Computed values

[PBEsol] Ba2TiSnO6 (space group Fm-3m, #225): calculated density = 6.715 g/cm^3, average nearest-neighbor distance = 2.160 Å
[PBEsol] Pb2FeBiO6 (space group Fm-3m), at 7.5 GPa (remark: not the ground state): electronic density of states near the Fermi level (within about 0.2 eV) = 0.275 states/eV per atom, spin polarization P close to the Fermi level = -78.01 %, maximum atom-resolved spin moment = 2.260 Bohr magnetons
[LDA] InGa2Sb3 (space group Imm2, #44) (remark: without LO-TO splitting): highest optical phonon frequency at Γ = 219 cm⁻¹
[GW (G0W0 from PBE)] O3-NaRhO2: calculated E_gap = 2.53 eV; vs observed: band gap = 1.8 eV (298 K, UV-vis diffuse reflectance)
[PBE] Ta6GaSn (space group P-6m2): formation enthalpy = 0.05 eV/atom
[PBE] cubic BaTiO3 (space group Pm-3m), +3.6% shear strain between [110] and [001]: energy relative to the unstrained structure = 6.218 meV/atom, shearing stress = 4.248 GPa
[PBE+U] Pb2HfMnO6 (space group P4mm): V/N = 13.2 Å³/atom
[HSE06] In3AlSb3As (space group Pm), +3.6% uniaxial strain along [010] (remark: doubtful: the gap is so narrow that the bands may be crossed or inverted): calculated E_gap = 0.11 eV
[PBE] La11Co4Ge6 (space group C2/m, #12): total magnetic moment per atom = 0.14 Bohr magnetons per atom
[PBE+D3(BJ)] TiPtS4 (space group P2/m, #10): V/N = 18.2 Å³/atom
[revPBE] YAlN2 (space group P3m1, #156): calculated min. direct gap = 2.594 eV
[PBEsol] CdZnW2O8 (space group P2, #3), uniaxial strain ε = +2% along [010]: reciprocal of the direction-averaged inverse hole effective mass = 1.056 m₀, energy relative to the unstrained structure = 1.323 meV/atom, uniaxial stress σ (positive in tension) = 1.950 GPa
[LDA] Hf3Zr5N8 (space group P-6m2, #187), P-6m2 configuration, 12% heteroatomic pairs: electronic density of states near the Fermi level (within about 0.4 eV) = 0.251 states/eV per atom, energy relative to the P3m1 ordering = 0.619 meV/atom
[LDA] Ge4SSe2Te (space group Pm, #6), -3% [010] uniaxial strain, lateral dimensions fixed (remark: doubtful: the gap is so narrow that the bands may be inverted): reciprocal of the direction-averaged inverse hole effective mass = 0.368 m₀
[SevenNet-0 (machine-learned potential)] MoP (space group P-6m2), -2.4% uniaxial strain along [0001], other dimensions held (remark: without LO-TO splitting): highest optical phonon frequency at Γ = 365 cm⁻¹; vs observed: unstrained MoP (P-6m2): highest zone-centre phonon = 409 cm⁻¹ (single crystal, Raman at room temperature)
[PET-OMat-S (machine-learned potential)] Mg4S2SeTe (space group P3m1, #156): incompressibility = 45 GPa